Calculated properties

With GGA-PBEsol, we obtain for CoGa3La (No. 107) a density of states within about 0.2 eV of the Fermi energy of 0.802 states/eV per atom, a Voigt–Reuss–Hill shear modulus of 35.20 GPa, an isotropic Young's modulus in the Voigt–Reuss–Hill (VRH) scheme of 93.71 GPa, a C11 of 139.4 GPa, a C12 of 46.44 GPa and a C13 of 83.26 GPa. With GGA-PBEsol, we obtain for BeN2OPb3 (No. 123) a density of states within about 0.2 eV of the Fermi energy of 0.261 states/eV per atom. Calculations on MoSi2Ti3 (No. 42) (+2% strain applied along the [010] axis) with LDA (VWN) yield a density of states within about 0.2 eV of the Fermi energy of 0.808 states/eV per atom. With HSE, we obtain for Co2IrNiZr2 (No. 12) a density of states within about 0.2 eV of the Fermi energy of 0.794 states/eV per atom. With r²SCAN, we obtain for Al3InN3Sb (No. 6) a density of states within about 0.2 eV of the Fermi energy of 0.142 states/eV per atom. Calculations on Al6AuBa (No. 123) with DFT-LDA yield a density of states within about 0.2 eV of the Fermi energy of 0.273 states/eV per atom. With r²SCAN+rVV10, we obtain for MgPd5 (No. 189) a density of states within about 0.2 eV of the Fermi energy of 1.131 states/eV per atom. With GGA-PBEsol, we obtain for Al2Ni3Y (No. 65) (keeping the YNi3Ga2 lattice) a density of states within about 0.2 eV of the Fermi energy of 0.756 states/eV per atom, a direction-averaged ω_p of 5.114 eV and an orientation-averaged ρλ product of 8.949 10⁻¹⁶ Ω m². With r²SCAN+SOC, we obtain for Hf2HgPt2Zn (No. 12) (under biaxial strain of +1.6% in the (001) plane) a density of states within about 0.2 eV of the Fermi energy of 0.343 states/eV per atom, an E_strain of 6.710 meV/atom and a mean in-plane stress σ_∥ (positive = tensile) of 3.719 GPa. With LAK, we obtain for As2CdSi (No. 115) a density of states within about 0.2 eV of the Fermi energy of 0.052 states/eV per atom. With GGA-PBEsol, we obtain for NiFe (Cmmm) a density of states within about 0.2 eV of the Fermi energy of 0.800 states/eV per atom, a spin polarization around the Fermi energy of -53.30 % and a largest atomic spin magnetic moment of 2.619 μB. Experiment gives NiFe (alloy, Fm-3m) an ordered moment of 2.6 μB (for Fe, neutron diffuse scattering). With DFT-LDA, we obtain for Ru2AlSi (Fm-3m) a density of states within about 0.2 eV of the Fermi energy of 0.424 states/eV per atom and an average band velocity magnitude at E_F of 6.180 10⁵ m/s. With GGA-PBEsol, we obtain for CaPd2Sn (R-3m) (+1.5% uniaxial strain along [1-100]) a density of states within about 0.2 eV of the Fermi energy of 0.488 states/eV per atom, an average band velocity magnitude at E_F of 7.075 10⁵ m/s, an E_strain of 1.388 meV/atom and a uniaxial tensile stress (negative in compression) of 1.538 GPa. With r²SCAN+rVV10, we obtain for PtTa4 (No. 69) a density of states within about 0.2 eV of the Fermi energy of 1.005 states/eV per atom. With GGA-PBEsol, we obtain for IrMg4PtSi2 (No. 187) (keeping the Mg4IrPtAl2 lattice) a density of states within about 0.2 eV of the Fermi energy of 0.164 states/eV per atom. With optB88-vdW, we obtain for Ge5Sn3 (No. 8) a density of states within about 0.2 eV of the Fermi energy of 0.081 states/eV per atom. Calculations on GePd2Sb (No. 26) (keeping the Rh2GeSb lattice) with r²SCAN yield a density of states within about 0.2 eV of the Fermi energy of 0.423 states/eV per atom. Calculations on InPdAu6 (I4/mmm) with TM yield a density of states within about 0.2 eV of the Fermi energy of 0.311 states/eV per atom. Calculations on LaLiMgPd2 (No. 119) (uniaxially strained by +1.6% along [100], zero transverse strain) with r²SCAN+SOC yield a density of states within about 0.2 eV of the Fermi energy of 0.464 states/eV per atom, an E_strain of 1.535 meV/atom and a uniaxial tensile stress (negative in compression) of 1.480 GPa. With DFT-LDA, we obtain for Hf4Cr (I4/m) (at 6 GPa) a density of states within about 0.2 eV of the Fermi energy of 1.233 states/eV per atom. With optPBE-vdW, we obtain for Ti2Zn (No. 189) (keeping the Ti2Al lattice) a density of states within about 0.2 eV of the Fermi energy of 1.579 states/eV per atom. Calculations on NbRh3 (No. 221) (under biaxial strain of +1.5% in the (110) plane) with r²SCAN+rVV10 yield a density of states within about 0.2 eV of the Fermi energy of 0.541 states/eV per atom and an average band velocity magnitude at E_F of 5.350 10⁵ m/s. With BEEF-vdW, we obtain for CHf3O2 (No. 139) a density of states within about 0.2 eV of the Fermi energy of 0.373 states/eV per atom. With r²SCAN+D3(BJ), we obtain for SSeTe2Zr2 (No. 156) a density of states within about 0.2 eV of the Fermi energy of 0.380 states/eV per atom.